Simulation summary

1. ScVNO (R3m), (11-20) surface, 6.0 Å film: DFT-PBEsol (remark: doubtful) surface energy σ 2.2 J/m²
2. SnGe (F-43m), In substituting for Sn, 25% In: rSCAN density of states within about 0.4 eV of the Fermi energy 0.303 states/eV per atom
3. 4H-SiC, (10-10) slab, d_slab = 10.7 Å, hydrogen termination: DFT (r2SCAN) electron affinity χ 2.2 eV
4. PtRu2Pd3Si3 (No. 38): vdW-DF-C09 (remark: doubtful: it includes the strain energy of another functional's geometry) heat of formation -0.5 eV/atom
5. ordered Hf0.5Zr0.5Si (No. 31): PET-OMAD-S (machine-learned potential) Hill shear modulus 88.44 GPa, E_VRH 219.2 GPa
6. CaCl2 (No. 166): r2SCAN+D3(BJ) length of lattice vector a 4.108 angstrom, lattice constant c 16.83 angstrom
7. ordered GaTe0.5Se0.5 (No. 8), 2D sheet, 1L nanosheet: PBE+D3 (remark: doubtful: it includes the strain energy of another functional's geometry) heat of formation -0.3 eV/atom
8. FeAuSe2 (No. 160), (11-20) slab, 8.2 Å thick film: DFT-PBE (remark: doubtful: the cells may differ in a second way, such as a distortion that only some of them made, so their differences needn't come from the stated change) net magnetic moment μ 0.5 Bohr magnetons per atom
9. CuNi (No. 129), (001) slab, 7.0 Å thick film: WC computed E_gap 0.0 eV
10. InTe (No. 187), 2D sheet, 1L nanosheet: optB86b-vdW computed E_gap 1.6 eV; vs lab value: InTe (P63/mmc): band gap 2.1 eV (film, 1 layer, scanning tunnelling spectroscopy)
11. TiO2 (No. 62), (010) slab, 5.7 Å thick film: DFT-PBE average nearest-neighbor distance 1.819 angstrom, separation of the film's two opposite outermost atomic planes 5.023 angstrom, shortest interatomic distance d_min 1.812 angstrom
12. Ga4YLi (No. 187), Hf_Y, doped with 25% hafnium: AM05 (remark: doubtful) density of states within about 0.4 eV of the Fermi energy 0.225 states/eV per atom